Simulation summary

Compound & Space group & System & Method & Remark & Result & expt. \\
\hline
ZnSnP14 & Pnma & +1.5% uniaxial strain along [010] & LAK & - & calculated smallest direct gap 1.712 eV & unstrained ZnSnP14 (Pnma): band gap 1.6 eV \\
coesite (silicon(IV) oxide) & - & -2.4% [001] uniaxial strain, lateral dimensions fixed & DD-RSH-CAM & doubtful: a label or description may not fit the structure that was computed & calculated smallest direct gap 10.75 eV & unstrained SiO2 (P42/mnm): optical gap 8.75 eV (single crystal, 290 K, optical absorption threshold) \\
Sn₃HfSSe₇ & Cm & -0.5% strain applied along the [010] axis & HISS & - & calculated smallest direct gap 1.198 eV & - \\
HfZrPdS₆ & P1 & biaxial ε∥ = +1%, (010) plane & HSEsol & - & calculated smallest direct gap 1.688 eV & - \\
antimony(III) iodide & C2/m & lattice parameters set to RuI₃ values & r2SCAN & - & calculated smallest direct gap 1.587 eV & unstrained SbI3 (R-3): band gap 2.3 eV \\
Ba₂AuO₂I & R3̄m & - & PBEsol & - & calculated smallest direct gap 2.142 eV & - \\
PbMg₄S₃Se₂ & Imm2 & - & Hartree-Fock & - & calculated smallest direct gap 7.444 eV & - \\
SiGe & P6̄m2 & biaxial ε∥ = +1.5%, (101̄0) plane & GW (G0W0@r2SCAN) & - & calculated smallest direct gap 1.351 eV & - \\
Sn₃S₄Se₂ & - & two-dimensional (2D) nanosheet, biaxial strain ε∥ = +3% & GLLB-SC & - & calculated smallest direct gap 2.095 eV & - \\
Ba2N6IBr & Pm & - & HSE06 & - & calculated smallest direct gap 4.595 eV & - \\
MgHg5S6 & R32 & - & HSE06 & - & calculated smallest direct gap 1.030 eV & - \\
Cs₂LiAlH₆ & Fm3̄m & lattice parameters set to Rb₂LiAlH₆ values & PBEsol & - & calculated smallest direct gap 3.099 eV & - \\
Mg₂PbCl₆ & P3̄1m & +3% biaxial strain parallel to (0001), zero out-of-plane strain & TM & - & calculated smallest direct gap 4.302 eV & - \\
C₄H₅BrN₂O & P1̄ & 3 GPa & HSE12+SOC & - & calculated smallest direct gap 5.014 eV; hole mass (harmonic mean over directions) 2.266 m_e & - \\
hexagonal tungstia & P6/mmm & shear strain of +1.12% between the [11̄00] and [0001] directions & GW (G0W0@PBEsol) & - & calculated smallest direct gap 2.152 eV & unstrained WO3 (P21/c): smallest direct gap 3.5 eV (direct optical gap, photoelectrochemical) \\
C₄H₂₁NO₆ & P2₁/m & 0.5 GPa & HSE06+D3(BJ) & - & calculated smallest direct gap 6.335 eV & - \\